Ga7P4N3 [No. 160] was studied in PBEsol, where its heat of formation equals -0.23 eV per atom.
Within PBEsol, HfSiGe2O8 [Cmm2] is found to have an ε(0) of 19.9.
Within HSE06, Cd2Zn3SSe4 [R3m] (-3% biaxial strain in the (11-20) plane) is found to have a calculated direct gap Eg,dir of 1.842 eV, a strain energy Es of 14.47 meV atom⁻¹ and a half-trace of the in-plane stress tensor (compression negative) of -3.122 GPa.
ScInAl2N4 [No. 115] was studied in BLYP, where its conduction-band effective mass equals 0.28 m_e.
Sn5Pb3Si2 [Cm] was studied in TASK, where its density of states within about 0.2 eV of the Fermi energy equals 0.069 states/eV per atom.
BaCaIn2Al2Te8 [No. 89] (-1% biaxial strain parallel to (001)) was studied in PBEsol (remark: doubtful), where its ε(0) equals 14.0.
Within SOGGA, Mo2N (dimolybdenum nitride) [No. 166] is found to have a (ρλ)_ab of 8.612 10⁻¹⁶ Ω m² and a c-axis resistivity scaling figure of merit (ρ0λ) of 12.23 10⁻¹⁶ Ω m².
Within PET-OMAD-S (machine-learned potential), ZrInAl2 [No. 123] (remark: without LO-TO splitting) is found to have a top zone-centre optical mode of 284 cm-1.
Within r2SCAN+D3(BJ), SnPtS2TeSe [No. 12] is found to have a calculated VBM–CBM gap of 0.65 eV.
Within rVV10, 3R-NbS2 [R3m] (-0.5% biaxial strain in the (0001) plane) (remark: without LO-TO splitting) is found to have a top zone-centre optical mode of 371 cm-1. Measurements on unstrained NbS2 (3-layer polytype, R3m) find a highest zone-centre phonon of 450 cm⁻¹ (Raman spectroscopy).
TiNbMoAl [No. 99] was studied in HSE06, where its density of states within about 0.2 eV of the Fermi energy equals 0.322 states/eV per atom and its avg. Fermi velocity vF equals 3.304 10⁵ m/s.
Within r2SCAN, MgLaAg2Zn2 [No. 164] is found to have a lattice parameter a of 4.533 Å, a c of 7.054 Å, a density ρ of 6.744 g/cc and an average nearest-neighbour interatomic distance of 2.791 Å.
ZnSiN2 (zinc silicon nitride) [No. 160] was studied in r2SCAN+D4, where its conduction-band effective mass equals 0.26 m_e.
Within PET-MAD-S 1.6 (machine-learned potential), TaNbBi2 [Pmm2] (-1% biaxial strain in the (010) plane) is found to have a strain energy Es of 2.302 meV atom⁻¹ and a half-trace of the in-plane stress tensor (compression negative) of -1.616 GPa.
Zn5STe4 [No. 44] was studied in Stillinger-Weber (force field) (remark: without LO-TO splitting), where its top zone-centre optical mode equals 411 cm-1.
TaO [P4/nmm] (+1.2% uniaxial strain along [001]) was studied in optPBE-vdW, where its density of states within about 0.2 eV of the Fermi energy equals 0.664 states/eV per atom and its avg. Fermi velocity vF equals 3.872 10⁵ m/s.